Within r²SCAN+rVV10, chromium thiochloride [Pmn2₁, No. 31] is found to have a formation energy from the elements of -1.16 eV/atom.
Na₄P₂O₇ [P2₁2₁2₁, No. 19] was studied in r2SCAN, where its high-frequency dielectric constant equals 2.22, its lowest optic-mode frequency ω_opt,min equals 41 cm-1, its ω_max(Γ) with LO–TO splitting equals 1208 cm-1 and its Pekar factor 1/ε_∞ − 1/ε_0 equals 0.276.
hexagonal trisodium phosphide [P6₃/mmc, No. 194] was studied in r2SCAN, where its formation energy from the elements equals -0.48 eV/atom. In experiments on it, the formation enthalpy is -32 kcal/mol, or -0.347 eV/atom (Na3As type).
Within r²SCAN+rVV10, Zr₆P₂O [C2/m, No. 12] is found to have a ρ_calc of 6.54 g/cc, an energy relative to competing phases of 22 meV atom⁻¹, a cohesive energy of 6.56 eV/atom and an electronic density of states at the Fermi level N(E_F) of 0.52 per eV per atom.
Within r2SCAN, Bi₂HgSn₂F₄ [I4/mmm, No. 139] is found to have a ρ_calc of 6.88 g/cc, an energy relative to competing phases of 148 meV atom⁻¹, a cohesive energy of 3.13 eV/atom and an electronic density of states at the Fermi level N(E_F) of 0.07 per eV per atom.
inverse perovskite Tb₃InN was studied in PBEsol, where its ρ_el-ph (T = 300 K, lowest-resistivity direction) equals 24.05 μΩ·cm, its maximum-to-minimum directional resistivity ratio equals 1.00, its electron-phonon resistivity at 77 K in the Ziman approximation equals 3.87 μΩ·cm, its phonon-limited (1/ρ)(dρ/dT) at T = 300 K equals 0.38 % per K, its electron momentum relaxation time at 300 K (Drude model) equals 18.7 fs and its unscreened plasma energy ħω_p calculated with the PBEsol functional equals 3.30 eV.
ThAgAsO [P4/nmm] (temperature: 300) was studied in r2SCAN, where its LTC in the direction of easiest heat flow at 300 K from the phonon Boltzmann equation at the r2SCAN level equals 4.84 W/mK, its smallest eigenvalue of the κ_L tensor at 300 K (r2SCAN-BTE) equals 1.86 W/mK, its max-to-min anisotropy ratio of the phonon thermal conductivity at 300 K from r²SCAN BTE calculations equals 2.60, its isotopically pure average lattice thermal conductivity at 300 K (r2SCAN, BTE) equals 3.85 W/mK, its r2SCAN average phonon linewidth-to-frequency ratio at 300 K equals 2.6 % and its coherence fraction κ_C/(κ_P + κ_C) at 300 K from r2SCAN BTE calculations equals 5 %.
AgAl5S8 [F-43m] was studied in r2SCAN, where its volume equals 18.5 Å³ per atom.
Within r2SCAN, ordered Ge₀.₅Si₀.₅O₂ [P4̄2₁m, No. 113] is found to have an electron band mass of 0.54 m0.
Within Boltzmann equation in PET-MAD, on a structure that the potential relaxed and DFT didn't, ordered Rb₀.₅Na₀.₅P [P2₁/c, No. 14] (temperature: 300) is found to have a mean LTC at 300 K (phonon Boltzmann equation, machine-learned force field) of 1.12 W/mK, a highest principal lattice thermal conductivity at 300 K from the Peierls–Boltzmann equation with a machine-learned force field of 1.47 W/mK, a κ_L along the lowest-κ direction at 300 K (MLIP, BTE) of 0.61 W/mK, a ratio of largest to smallest principal lattice thermal conductivity at 300 K from the phonon Boltzmann equation with a machine-learnt potential of 2.41, a MLIP-BTE average κ_lat at 300 K with no isotope scattering of 1.12 W/mK and a phonon ⟨Γ/ω⟩ at 300 K (MLIP, BTE) of 3.5 %.
Within r²SCAN+rVV10, Cd₅Te₄Cl₂ [C2/c, No. 15] is found to have an electron band mass of 0.14 m0.
CoAl₃O₆ [R3, No. 146] was studied in r2SCAN, where its magnetic moment equals 0.00 Bohr magnetons per atom.
SrPtN [P4/mmm, No. 123] (wavelength: 633, thickness: 10) was studied in PBE, from the optical spectrum, where its ħω_p (Drude) equals 5.20 eV.
Within r2SCAN, Hf₂Ta₅Pd [P4/mmm, No. 123] is found to have a ρ_calc of 15.42 g/cc, an energy relative to competing phases of 26 meV atom⁻¹, a cohesive energy of 7.25 eV/atom and an electronic density of states at the Fermi level N(E_F) of 1.03 per eV per atom.
Zr₃Si₂ [P4/mbm, No. 127] was studied in r2SCAN, where its formation energy from the elements equals -0.93 eV/atom. Experiment gives it a formation enthalpy of -92 kcal/mol (tetragonal).
Cs3Au3Sb2 [R-3m] (temperature: 600, carriers: holes, doping: 19) was studied in phonons at Γ and the response to a field (r²SCAN+rVV10), where its static dielectric constant ε_s (AMSET input) equals 13.2 and its effective polar phonon energy equals 7 meV.
Within HSE06, Rb₂CuGaF₆ [Fm3̄m, No. 225] is found to have a volume of 14.9 Å³ per atom.
TiTaSe₄ [P2/m, No. 10] was studied in optB86b-vdW, where its volume equals 21.7 Å³ per atom.
Within r²SCAN+U, hureaulite (Mn₅(HPO₄)₂(PO₄)₂·4H₂O) is found to have a volume of 9.7 Å³ per atom. Experiment gives it a volume of 9.71 Å³/atom (298 K, diffraction).
Within r²SCAN, Reuss's bound at 300 K, tetragonal chalcocite (dicopper sulfide) is found to have a Reuss bulk modulus K_R at 300 K (r2SCAN) of 93.2 GPa.
Within r²SCAN+rVV10, GaPBr₄Cl₄ [P4̄m2, No. 115] is found to have a formation energy from the elements of -0.85 eV/atom.
ZrSn₂O₆ [P3̄1m, No. 162] was studied in r²SCAN+rVV10, where its magnetic moment equals 0.00 Bohr magnetons per atom.
Within r²SCAN+rVV10, ordered BaAlGe₀.₅Si₀.₅ [Imm2, No. 44] is found to have a volume of 27.5 Å³ per atom.
Within r2SCAN, Mg₂Sn(CN₂)N₂ [P3̄m1, No. 164] is found to have an electron band mass of 0.40 m0.
LuAuTe₂ [P4̄2₁m, No. 113] was studied in r2SCAN, where its ρ_calc equals 9.38 g/cc, its energy relative to competing phases equals 69 meV atom⁻¹ and its cohesive energy equals 4.01 eV/atom.
Within r2SCAN, LaSbO₂Cl₂ [Pm, No. 6] is found to have a volume of 19.1 Å³ per atom.
Within r2SCAN, RbAsF4 [C2/c] is found to have a formation energy from the elements of -2.55 eV/atom.
NaTl₂BiF₆ [Fm3̄m, No. 225] was studied in r²SCAN, of the electrons alone, at long wavelengths, where its RI equals 1.720 and its Δn equals 0.000.
MoO₃·H₂O [P2₁, No. 4] was studied in a fit to the RPA's screening (on r²SCAN's bands), where its range-separation parameter μ equals 1.33 Å⁻¹.
Within r²SCAN+rVV10 with independent particles and HSE06's gap, where absorption reaches 1 per μm, In₂TeCl₆ [Fm3̄m, No. 225] (gap: HSE06, wavelength: 589, thickness: 500) (remark: by direct transitions alone, 0.18 eV above the indirect gap) is found to have an absorption onset (α = 1 μm⁻¹) of 3.28 eV.
Mg₃Pt [P6₃/mmc, No. 194] was studied in r2SCAN, where its magnetic moment equals 0.00 Bohr magnetons per atom.
Mo₃Re₃Si₂B [P6̄2m, No. 189] was studied in r2SCAN, where its formation energy from the elements equals -0.26 eV/atom.